Crystal	Symmetry	measured	Functional	Remark	Result
MnPd3Pt4	No. 139	-	r2SCAN	-	maximum local magnetic moment 4.09 Bohr magnetons; volume magnetization μ0M 0.58 T; magnitude of the spin polarization at the Fermi level 3 %; magnetic energy difference ΔE = E_other − EFM (lowest-energy other order) 21 meV per magnetic atom
Fe2Co5Ga	No. 55	-	r2SCAN	-	maximum local magnetic moment 2.99 Bohr magnetons; volume magnetization μ0M 1.80 T; magnitude of the spin polarization at the Fermi level 51 %; magnetic energy difference ΔE = E_other − EFM (lowest-energy other order) 156 meV per magnetic atom
Mg2Co2I	No. 194	-	r2SCAN	-	maximum local magnetic moment 1.56 Bohr magnetons; volume magnetization μ0M 0.00 T; magnitude of the spin polarization at the Fermi level 0.00 %; magnetic energy difference ΔE = E_other − EFM (lowest-energy other order) -5 meV per magnetic atom
La2MgNi9	No. 160	-	r2SCAN	the magnetic order is undecided	maximum local magnetic moment 0.36 Bohr magnetons; volume magnetization μ0M 0.14 T; magnitude of the spin polarization at the Fermi level 48 %; magnetic energy difference ΔE = E_other − EFM (lowest-energy other order) 2 meV per magnetic atom
Nb2MoO6	No. 162	-	r2SCAN+rVV10	-	maximum local magnetic moment 1.57 Bohr magnetons; volume magnetization μ0M 0.00 T; magnitude of the spin polarization at the Fermi level 0.00 %; magnetic energy difference ΔE = E_other − EFM (lowest-energy other order) -31 meV per magnetic atom
Ta4NbV3	No. 47	-	r2SCAN	-	maximum local magnetic moment 1.45 Bohr magnetons; volume magnetization μ0M 0.00 T; magnitude of the spin polarization at the Fermi level 0.00 %
PbMn2F6	Pnma	-	r2SCAN+U	-	maximum local magnetic moment 4.21 Bohr magnetons; volume magnetization μ0M 0.00 T; magnetic energy difference ΔE = E_other − EFM (lowest-energy other order) -12 meV per magnetic atom
BaCo2(PO4)2	No. 147	-	r2SCAN+U	-	maximum local magnetic moment 2.50 Bohr magnetons; volume magnetization μ0M 0.00 T; magnetic energy difference ΔE = E_other − EFM (lowest-energy other order) -2 meV per magnetic atom
iseite (Mn2Mo3O8)	-	ordered moment 4.2 μB (for Mn, 2 K, neutron powder diffraction)	r2SCAN	-	maximum local magnetic moment 4.07 Bohr magnetons; volume magnetization μ0M 0.00 T; magnetic energy difference ΔE = E_other − EFM (lowest-energy other order) -20 meV per magnetic atom
Sc4Si2N	Pbam	-	r2SCAN	-	maximum local magnetic moment 0.11 Bohr magnetons; volume magnetization μ0M 0.08 T; magnitude of the spin polarization at the Fermi level 8 %; magnetic energy difference ΔE = E_other − EFM (lowest-energy other order) 4 meV per magnetic atom
barium superoxide	No. 15	-	r2SCAN	the magnetic order is undecided	maximum local magnetic moment 0.42 Bohr magnetons; volume magnetization μ0M 0.32 T; magnitude of the spin polarization at the Fermi level 100 %; magnetic energy difference ΔE = E_other − EFM (lowest-energy other order) 3 meV per magnetic atom
Ni5Ir4	I4/mmm	-	r2SCAN	-	maximum local magnetic moment 0.86 Bohr magnetons; volume magnetization μ0M 0.53 T; magnitude of the spin polarization at the Fermi level 33 %; magnetic energy difference ΔE = E_other − EFM (lowest-energy other order) 25 meV per magnetic atom
Ti10CuSn6	No. 162	-	r2SCAN	the magnetic order is undecided	maximum local magnetic moment 0.64 Bohr magnetons; volume magnetization μ0M 0.00 T; magnitude of the spin polarization at the Fermi level 0.00 %; magnetic energy difference ΔE = E_other − EFM (lowest-energy other order) -3 meV per magnetic atom
Li4Mn3Ti5O16	No. 4	-	r2SCAN+U	-	maximum local magnetic moment 4.00 Bohr magnetons; volume magnetization μ0M 0.00 T; magnetic energy difference ΔE = E_other − EFM (lowest-energy other order) -3 meV per magnetic atom
Mn24Si8O32ClF15	No. 1	-	r2SCAN+U	-	maximum local magnetic moment 4.23 Bohr magnetons; volume magnetization μ0M 0.00 T; magnetic energy difference ΔE = E_other − EFM (lowest-energy other order) -23 meV per magnetic atom
CuSe6Cl2	No. 2	-	r2SCAN	-	maximum local magnetic moment 0.44 Bohr magnetons; volume magnetization μ0M 0.00 T; magnetic energy difference ΔE = E_other − EFM (lowest-energy other order) -6 meV per magnetic atom